With GGA-PBE, we obtain for InSc2YN4 (I4/mmm) (uniaxial strain ∥ [110]: -2.4%) an energy relative to the unstrained cell of 7.091 meV/atom and a uniaxial stress, positive in tension of -7.407 GPa.

Calculations on Ni6CoMn (P4/mmm) ((001)-plane biaxial strain: +1.6%) with PET-OMat-S (machine-learned potential) yield an energy relative to the unstrained cell of 3.722 meV/atom and a mean in-plane stress, positive in tension of 3.259 GPa.

As measured, unstrained GaCo2Mn (Fm-3m) has a band gap of 0 eV (a metal, no gap). With GGA-PBEsol, we obtain for GaCo2Mn (Fm-3m) (fixed MnCo2Sb cell) a calculated band gap of 0.00 eV.

Calculations on NbHf2Mg (Pmm2) with PET-OMAD-S (machine-learned potential) yield a shear modulus (Hill average) of 37.40 GPa, a Young's modulus (Hill average) of 98.97 GPa, a Poisson's ratio (Hill average) of 0.323, a longitudinal speed of sound in a polycrystal of 3.832 km/s, a transverse speed of sound in a polycrystal of 1.959 km/s and an elastic Debye temperature of 239.9 K.

As measured, HfC (Fm-3m) has a bulk modulus of 241 GPa (298 K). Calculations on zinc-blende hafnium carbide (F-43m) with PET-OMAD-S (machine-learned potential) yield a bulk modulus of 158 GPa.

Calculations on SrCaZrTiO6 (P-42c) (-1% uniaxial strain along [001]) with HSE yield a calculated band gap of 4.45 eV.

With DFT-LDA, we obtain for cuprous aluminum tetrachloride (P2/m) an electron effective mass of 0.43 m_e.

Calculations on La2ScO2 (I4/mmm) with r²SCAN yield a calculated band gap of 0.00 eV.

Calculations on monoclinic Ni4B3 ((001)-plane biaxial strain: -1%) with GGA-PBEsol yield a calculated band gap of 0.00 eV.

Experiment gives Fe2PO5 (I41/amd) a = 5.336, c = 12.457 Å (β). Experiment gives Fe2PO5 (α, Pnma) a density of 4.039 g/cm³ (single crystal). Calculations on beta-Fe2PO5 (I4_1/amd) with r²SCAN yield a lattice constant a of 5.340 Å, a lattice constant c of 12.49 Å, a density of 4.152 g/cm³, a mean distance to the nearest neighbour of 1.726 Å, a shortest distance from Fe to its first shell of neighbours of 2.054 Å and a longest distance from Fe to its first shell of neighbours of 2.060 Å.

Experiment gives unstrained MnO2 (P42/mnm) an ordered moment of 2.34 μB (for Mn). Calculations on β-MnO2 (P42/mnm) (-1.5% biaxial strain in the (100) plane) with r2SCAN+rVV10 yield a largest spin moment on one atom of 2.675 μB.

With DFT-LDA, we obtain for LaAsO4 (I41/amd) (at 4 GPa) a calculated band gap of 4.07 eV.